Simulation summary

At the PBEsol level, Co2ZrSi6 in P-3m1 (+1% biaxial strain in the (11-20) plane) shows a volume of 15 Å³ per atom.
Measurements on unstrained Ni3Mn (Pm-3m) find a volume of 11.60 Å³/atom (diffraction). According to MEAM (force field), Ni<sub>3</sub>Mn in Pm-3m, cubic ((110) in-plane biaxial strain of -0.8%) has a volume of 11 Å³ per atom.
At the r2SCAN level, GaInPAs in I2<sub>1</sub>2<sub>1</sub>2<sub>1</sub>, orthorhombic shows a volume of 24 Å³ per atom.
In experiments on WS2 (P63/mmc), the volume is 17.68 Å³/atom (diffraction). According to rev-vdW-DF2, hexagonal tungsten disulphide has a volume of 18 Å³ per atom.
According to PET-OMat-S (machine-learned potential), MoHfN<sub>2</sub> in P-3m1, trigonal has a volume of 11 Å³ per atom.
At the r2SCAN level, Nb<sub>3</sub>AsP<sub>2</sub> in Cm, monoclinic ((010) in-plane biaxial strain of +1%) shows a volume of 17 Å³ per atom.
According to PBE, SnGe in P2/c, monoclinic has a volume of 24 Å³ per atom.
At the SevenNet-0 (machine-learned potential) level, AlScLa<sub>2</sub>O<sub>6</sub> in P-6m2, hexagonal shows a volume of 15 Å³ per atom.
At the PBE level, Sn<sub>8</sub>AuPt in C222, orthorhombic ((010) in-plane biaxial strain of -2.4%) shows a volume of 25 Å³ per atom.
Experimentally, unstrained AgGaS2 (I-42d) has a volume of 21.30 Å³/atom (diffraction). According to PBE, chalcopyrite silver thiogallate in I-42d, tetragonal ((001) in-plane biaxial strain of +3%) has a volume of 23 Å³ per atom.
In the lab, CoSbS (Pmn21) at ambient pressure shows a volume of 17.15 Å³/atom (diffraction). According to PET-OMat-S (machine-learned potential), costibite (cobalt antimony sulfide) (external pressure of 2.5 GPa) has a volume of 17 Å³ per atom.
At the PET-OMat-S (machine-learned potential) level, HgBa2CoO4 in P4/mmm (+1.5% uniaxial strain along [100]) shows a volume of 19 Å³ per atom.